formula & space group & system & theory & remark & result & expt. \\
\hline
LiCrGe2O6 & C2/c & (010) surface, 8.5 Å film & PBEsol & - & largest spin moment on one atom 2.436 μB & - \\
clinopyroxene manganese metagermanate(001) surface & - & d$_{slab}$ = 5.2 Å & r2SCAN & not the ground state; doubtful: two programs disagree under PBEsol & largest spin moment on one atom 4.129 μB & - \\
K$_{4}$Re$_{2}$OCl$_{10}$ & Fmmm & - & MS1 & not the ground state & largest spin moment on one atom 0.821 μB & - \\
FeTaNbO$_{6}$ & Cm & - & SCAN+rVV10 & - & largest spin moment on one atom 3.659 μB & - \\
Ba$_{3}$FeBi$_{2}$O$_{9}$ & P-3m1 & - & HSE12s & - & largest spin moment on one atom 4.260 μB & - \\
Cs$_{2}$H$_{2}$SSe & P1 & neutral hydrogen vacancy (next to 1 S), 36-atom supercell & DD-r2SCANH & doubtful: differences from other cells or methods may come from unequal k-meshes, smearings or other settings & largest spin moment on one atom 0.883 μB & - \\
LaIrSbO$_{6}$ & P312 & - & HSEsol & - & largest spin moment on one atom 0.611 μB & - \\
CrAsTe(100) surface & Pca2$_{1}$ & d$_{slab}$ = 9.4 Å & HSE12 & - & largest spin moment on one atom 3.368 μB & - \\
LiSrCuF$_{6}$ & P312 & - & TM & - & largest spin moment on one atom 1.146 μB & - \\
TiMnGaC & P63mc & - & PBEsol & doubtful & largest spin moment on one atom 0.913 μB & - \\
Mn$_{5}$O$_{8}$ & R-3m & chlorine atom occupying an oxygen lattice site (3-fold site), on 1 of 16 sublattice sites & r2SCAN & - & largest spin moment on one atom 4.378 μB & - \\
MnAu$_{3}$(0001) surface & P6$_{3}$/mmc & d$_{slab}$ = 7.0 Å & PBEsol & not the ground state & largest spin moment on one atom 4.308 μB & - \\
CaMn2Bi2 & P-3m1 & - & r2SCAN+rVV10 & - & largest spin moment on one atom 4.428 μB & ordered moment 3.85 μB (trigonal CaAl2Si2-type, for Mn, neutron diffraction) \\
NpS$_{2}$ & P4/nmm & - & HISS & - & largest spin moment on one atom 3.594 μB & - \\
Eu$_{2}$PBr & R-3m & - & HSEsol & - & largest spin moment on one atom 6.905 μB & - \\
ilmenite-type nickel titanium trioxide & - & - & GAM & not the ground state & largest spin moment on one atom 1.505 μB & ordered moment 2.25 μB (ilmenite, for Ni) \\
Mg$_{2}$Sc$_{2}$MnS$_{6}$ & - & (110)-oriented film, about 10 Å thick, orientation given in the ordered crystal's axes, with oxygen in place of the outermost sulfur & PBEsol & doubtful: the result may have an error that comes from the set-up or the analysis & largest spin moment on one atom 3.998 μB & - \\
ZnN$_{2}$H$_{4}$Te & P2$_{1}$ & neutral hydrogen vacancy (site 1 of 4), 32-atom supercell & HSE06 & doubtful: the result may have an error that comes from the set-up or the analysis & largest spin moment on one atom 0.230 μB & - \\
KMoPO$_{5}$Cl(100) surface & P4/nmm & d$_{slab}$ = 6.4 Å & HSE06 & - & largest spin moment on one atom 0.489 μB & - \\
Rb$_{3}$Mn$_{2}$Br$_{7}$ & I4/mmm & - & PBEsol+SOC & not the ground state & largest spin moment on one atom 4.420 μB; largest orbital moment on one atom, in size 0.009 μB & - \\
Rb2AgCrCl6 & R-3 & - & r2SCAN & - & largest spin moment on one atom 2.853 μB & - \\
Ti4Cr2C3N3 & P3m1 & - & HSE03 & - & largest spin moment on one atom 2.542 μB & - \\
ZnVO3 & Cmcm & (010) surface, 15.2 Å film & r2SCAN+rVV10 & - & largest spin moment on one atom 0.787 μB & - \\
dicesium manganese tetrachloride & C2/m & - & SOGGA & - & largest spin moment on one atom 4.377 μB & Cs2MnCl4 (α (low-temperature, K2NiF4 type), I4/mmm): ordered moment 4.9 μB (for Mn, 4.2 K, neutron diffraction) \\
FeTi2O5 & Cmcm & (001) surface, 5.0 Å film & HSE06 & - & largest spin moment on one atom 3.531 μB & - \\
HgCr2O4 & I41/amd & - & LDA & - & largest spin moment on one atom 2.955 μB & HgCr2O4 (Fd-3m): ordered moment 1.74 μB (for Cr, assuming a single magnetic phase, at a low temperature, by neutron diffraction, on a polycrystal) \\
Ca$_{2}$RhF$_{8}$(001) surface & C2/m & d$_{slab}$ = 4.2 Å & vdW-DF2 & - & largest spin moment on one atom 0.654 μB & - \\
SrMnTeO$_{6}$ & P312 & - & LDA+U & - & largest spin moment on one atom 3.013 μB & - \\
rhombohedral Ba$_{2}$BiTaO$_{6}$ & - & palladium atom occupying a bismuth lattice site, on 1 of 4 sublattice sites & DD-r2SCANH & - & largest spin moment on one atom 1.585 μB & - \\
Sr2RhCuO6 & - & (100) film, about 10 Å thick, with N for the outermost O & HSE06 & - & largest spin moment on one atom 1.349 μB & - \\
vanadium(IV) oxide(010) surface & P-1 & d$_{slab}$ = 10.0 Å & HSE06 & - & largest spin moment on one atom 1.556 μB & - \\
Ni$_{2}$InTaO$_{6}$ & R3 & - & LDA+U & - & largest spin moment on one atom 1.737 μB & - \\